Computed values

* rhombohedral Y5Sc3Sb8 (#166): MACE-MPA-0 (machine-learned potential) Hill shear modulus 37.38 GPa, Young's modulus E in the Hill approximation 93.06 GPa, single-crystal elastic constant C11 108.1 GPa, single-crystal elastic constant C12 31.50 GPa, single-crystal elastic constant C13 42.96 GPa, single-crystal elastic constant C33 95.79 GPa
* orthorhombic Co5Ga6 (#71), uniaxial [100] strain of -1%: GGA-PBEsol volume per atom 12.3 Å³/atom
* RbLiRhF6 (P312): GGA-PBEsol cell length a 5.253 Å, unit-cell edge length c 6.118 Å, ρ 3.512 g/cm³, ⟨d_NN⟩ 2.028 Å
* cubic CuSnBi (#215): GGA-PBEsol volume per atom 23.7 Å³/atom
* hexagonal Sc6MnAs2 (#189): r2SCAN+rVV10 electronic density of states near the Fermi level (within about 0.2 eV) 0.665 states/eV per atom
* trigonal CsRbCu2SbP (#164): r²SCAN formation energy -0.19 eV per atom
* tetragonal Nb2MoRu (#123): PBEsol+SOC electronic density of states near the Fermi level (within about 0.2 eV) 0.496 states/eV per atom
* orthorhombic Li2PbI4 (#74): r²SCAN Debye temperature from elastic constants 137.4 K
* rhombohedral YAuSTe (#166): HSE06+D3(BJ) calculated direct band gap 0.615 eV
* tetragonal Eu2Zn7Al (#115): PBEsol+SOC (remark: doubtful) electronic density of states near the Fermi level (within about 0.2 eV) 1.137 states/eV per atom
* Na2Al2As3 (P21/c): GGA-PBEsol (remark: without LO-TO splitting) top zone-centre optical mode 373 cm⁻¹
* rhombohedral BaNiCu2 (#160), (0001)-plane biaxial strain: +2%: HSE electronic density of states near the Fermi level (within about 0.2 eV) 0.376 states/eV per atom, average v_F 7.139 10⁵ m/s
* tetragonal TaPt6Sn (#123), (001)-plane biaxial strain: -4.5%: PET-OMat-S (machine-learned potential) E_strain 69.43 meV per atom, average in-plane normal stress (+ tensile, − compressive) -16.49 GPa
* triclinic HgGaAlSe3Te (#1): SevenNet-l3i5 (machine-learned potential) compression modulus 28 GPa
* tetragonal RuIn2 (#140), in the unit cell of RuSn2: GGA-PBEsol electronic density of states near the Fermi level (within about 0.4 eV) 0.681 states/eV per atom, Hill shear modulus 51.31 GPa, Young's modulus E in the Hill approximation 118.0 GPa, single-crystal elastic constant C11 122.9 GPa, single-crystal elastic constant C12 78.56 GPa, single-crystal elastic constant C13 15.71 GPa
* monoclinic Ru5Co2 (#12), FM configuration: GGA-PBEsol volume per atom 12.7 Å³/atom
* cubic SnGe5N8 (#216): GGA-PBEsol frequency of the lowest Γ-point optical mode (negative values denote imaginary frequencies) 148.7 cm⁻¹, ε_∞ (isotropic average) 7.324, long-wavelength refractive index n_∞ averaged over polarisation directions 2.706, birefringence (n_e − n_o) 0.000
* tetragonal Ca2Ti2As2OCl2 (#139), (001)-plane biaxial strain: -1.5%: GGA-PBEsol electronic density of states near the Fermi level (within about 0.2 eV) 0.449 states/eV per atom, maximum atom-resolved spin moment 0.000 Bohr magnetons, E_strain 5.947 meV per atom, average in-plane normal stress (+ tensile, − compressive) -3.475 GPa
* Be8CoIrAl2 (P-4m2), -0.5% uniaxial strain along [100]: r²SCAN volume per atom 9.1 Å³/atom
* Np (P4/nmm): GGA-PBEsol speed of sound (longitudinal, polycrystalline) 3.908 km/s, speed of sound (shear waves, polycrystal) 2.101 km/s, Debye temperature from elastic constants 268.1 K [measured: Np (Pnma): longitudinal speed of sound 3.34 km/s (polycrystal, 298 K, Ultrasonic pulse overlap), transverse speed of sound 2 km/s (polycrystal, 298 K, Ultrasonic pulse overlap), Debye temperature 163 K (298 K, calorimetric)]
* monoclinic C4H6N2Te3 (#14): HSE06+D3 ρ 3.139 g/cm³, ⟨d_NN⟩ 1.342 Å, cell length a 10.70 Å, cell length b 23.54 Å, unit-cell edge length c 8.087 Å, β (conventional cell) 104.9 °
* tetragonal K2CdTiO4 (#82), +2.25% [001]/[110] shear strain: GW (G0W0@r2SCAN) calculated energy gap 4.66 eV
* orthorhombic Rb3KNa2Li2Te4 (#42): B3LYP calculated direct band gap 3.397 eV
* tetragonal Ba2CuSi2O7 (#113), under 6 GPa pressure: PBEsol+U magnetization M 0.08 μB/atom